DFT results

GaSbO4 [P21/c] by a calculation of effective masses (r2SCAN on HSE06's structure, without spin-orbit coupling) => mean hole mass 1.58 mₑ, density-of-states mass of the electrons 0.27 mₑ, electron mass in the lightest direction 0.24 mₑ, electron mass in the heaviest direction 0.30 mₑ, electrons' distance to the next band at their edge 4.16 eV, density-of-states mass of the holes 1.53 mₑ
hexagonal close-packed Mo by r²SCAN => formation energy 0.50 eV per atom
CsZnGa6 [R-3m] by r²SCAN => net magnetic moment 0.00 μB per atom
La2TaON3 [I4mm] by r²SCAN => net magnetic moment 0.00 μB per atom
Zr3Nb6Ge2C7 [R-3m] by GGA-PBEsol => mean linear thermal expansion at 300 K in the full quasi-harmonic approximation by PBEsol 6.6 10⁻⁶/K
Bi2Mn2Te5 [P-3m1] by r2SCAN+rVV10 => net magnetic moment 0.00 μB per atom
hexagonal BaCl2 by r²SCAN => volume 29.4 Å³ per atom [experiment: BaCl2 (Fm-3m): volume = 32.95 Å³/atom (diffraction)]
RbLi2Sb [Pmmn] by r²SCAN => density 3.09 g/cm³, energy above competing phases -23 meV/atom, cohesive energy 2.31 eV/atom
CaCS3 [R-3c] by HSE => net magnetic moment 0.00 μB per atom
ThRhP [P63/mmc] by GGA-PBEsol => density 10.59 g/cm³, states at Fermi level 0.48 per eV per atom
AuPbBi [F-43m] by anisotropic Eliashberg theory in PBEsol => superconducting temperature by anisotropic Eliashberg theory 0.4 K
Cs3VO(CO3)(O2)2 [Cm] by r²SCAN => net magnetic moment 0.00 μB per atom
MgSb2O6 [P-31m] by r²SCAN => volume 11.7 Å³ per atom [experiment: MgSb2O6 (P42/mnm): volume = 10.97 Å³/atom (diffraction)]
LaScCd2In2 [P3m1] by GGA-PBEsol => resistivity at 300 K of a square wire 8 nm wide 61.9 μΩ cm
LaTc2Si2 [I4/mmm] by a learned potential, at 300 K with vibrations, on a structure that the potential relaxed and DFT didn't => volume at 300 K with vibrations by a learned potential 18.15 Å³ per atom
CsScCdPo3 [Cmcm] by HSE => theoretical least direct gap 1.45 eV
BaHfN2 [P4/nmm] by r2SCAN+rVV10 => net magnetic moment 0.00 μB per atom
NbMoN [P4/nmm] by r²SCAN => theoretical band gap 0.00 eV
Li2ZnF4 [Cmmm] by r²SCAN (remark: without LO-TO splitting) => highest zone-center phonon frequency 508 cm⁻¹
NdNi4B [P6/mmm] by r2SCAN, with a core hole => mean Ni 2p3/2 binding energy with a core hole 852.56 eV, range of the Ni 2p3/2 binding energies over the sites 0.92 eV
NaAlSi3O8 [P-1] by r²SCAN => density 2.63 g/cm³, energy above competing phases -4 meV/atom, cohesive energy 6.20 eV/atom [experiment: density = 2.621 g/cm³ (low albite, from X-ray cell)]
BaMg4 [I4/mmm] by r²SCAN => volume 32.2 Å³ per atom
TlTaCl6 [R-3] by r2SCAN+rVV10 => net magnetic moment 0.00 μB per atom
Sr10V6O25 [P-6] by HSE => theoretical band gap 3.55 eV
SnGeF4 [Aem2] by rev-vdW-DF2 => volume 17.1 Å³ per atom
CaCu2Si2 [I4/mmm] by r²SCAN => resistivity at 300 K of a square wire 8 nm wide in r2SCAN 17.4 μΩ cm
RbSCN [Ima2] by HSE => theoretical band gap 5.41 eV
YCuS2 [P3m1] by r²SCAN => volume 20.2 Å³ per atom [experiment: YCuS2 (Pnma): volume = 21.06 Å³/atom (diffraction)]
Cs2NaGaF6 [R-3m] by r2SCAN, of the electrons alone, at long wavelengths => birefringence 0.007, refractive index 1.498
RaInSn4 [P6/mmm] by r2SCAN+rVV10 => theoretical band gap 0.00 eV
La2Zr3O9 [P-1] by HSE => theoretical band gap 5.36 eV
PdPtAuH [I4mm] by linear response in PBEsol => electron-phonon coupling λ 0.25